* Mn2Mo3O8 (space group P63mc): optB86b-vdW a-axis length 5.794 angstrom, c 10.138 angstrom [experiment: a = 5.795 Å (Zn2Mo3O8 type, hexagonal)]
* 2H-MoSe2 (space group P63/mmc): revPBE (remark: it relaxed far from the starting structure) a-axis length 3.342 angstrom, c 19.193 angstrom [experiment: a = 3.289, c = 12.96 Å (2H hexagonal, single crystal, single-crystal XRD)]
* aragonite (calcium carbonate): PBEsol a-axis length 5.663 angstrom, lattice parameter b 4.941 angstrom, c 7.925 angstrom [experiment: a = 4.95 Å (oP20, on the paper's own axes)]
* CsCl-type RhGa: r²SCAN+D3 a-axis length 2.989 angstrom [experiment: a = 3.003 Å (diffraction)]
* orthorhombic calcium metaniobate (CaNb2O6) (space group #60): r²SCAN a-axis length 14.997 angstrom [experiment: a = 14.926, b = 5.752, c = 5.204 Å (diffraction, on the paper's own axes)]
* chalcopyrite zinc silicon diphosphide (space group #122): vdW-DF-cx a-axis length 5.370 angstrom, c 10.467 angstrom [experiment: a = 5.4, c = 10.44 Å]
* orthorhombic CsCeCdSe3 (cesium cerium cadmium selenide) (space group #63): PBE a-axis length 4.447 angstrom, lattice parameter b 16.303 angstrom, c 11.537 angstrom [experiment: a = 4.388, b = 15.758, c = 11.424 Å (153 K, diffraction, on the paper's own axes)]
* orthorhombic SmBiW2O9 (samarium bismuth tungsten oxide) (space group #62): RPBE a-axis length 33.137 angstrom, lattice parameter b 5.779 angstrom, c 4.131 angstrom [experiment: a = 32.38, b = 5.664, c = 3.996 Å (293 K, diffraction, on the paper's own axes)]